Calculated properties

When Ta₃Pb₃C₄Ge₂ [P3m1, trigonal] is calculated with rev-vdW-DF2, the E_form is 0.7 eV/atom.

We ran PET-OMat-S (machine-learned potential) on tetragonal perovskite PbTiO₃ (+1.6% uniaxial strain along [001]) and found that its V/N is 14 Å³ per atom. In experiments on unstrained PbTiO3 (P4mm), the volume is 12.62 Å³/atom (298 K, diffraction).

We ran DFT (PBE) on Na₆SbBi [P6̄m2, hexagonal] and found that its E_form is -0.4 eV/atom.

When Ru₃PtNi₃Ge₄ [P3m1, trigonal] (-2.25% biaxial strain in the (0001) plane, other dimensions held) is calculated with DFT (PBE), the near-Fermi-level density of states (DOS, window half-width ≈ 0.4 eV) is 0.670 states/eV per atom.

We ran rev-vdW-DF2 on Mg₃GeO₄ [Cm, monoclinic] (at 6 GPa) and found that its unit cell dimension a is 4.221 Å, its lattice parameter b is 4.170 Å, its unit-cell parameter c is 9.502 Å, its calculated density is 4.234 g cm⁻³, its mean nearest-neighbour distance is 2.001 Å and its shortest Mg–neighbor distance in the first coordination shell is 1.961 Å.

We ran DFT (PBE) on rutile-type ZrO₂ (+2.4% biaxial strain in the (100) plane, other dimensions held) and found that its mean nearest-neighbour distance is 2.151 Å, its shortest O–neighbor distance in the first coordination shell is 2.151 Å and its distance from oxygen to the furthest atom in its first coordination sphere is 2.156 Å.

When ZrN [Fm3̄m, cubic] (at 9 GPa) is calculated with DFT (PBEsol), the DOS(E_F) is 0.322 states/eV per atom and the Fermi velocity averaged over the Fermi surface is 10.50 10⁵ m/s.

When TiMoN2 [P-3m1] (P-3m1 order with 25% unlike pairs) is calculated with MACE-MPA-0 (machine-learned potential), the relative energy vs. Cc ordering is -31.25 meV atom⁻¹.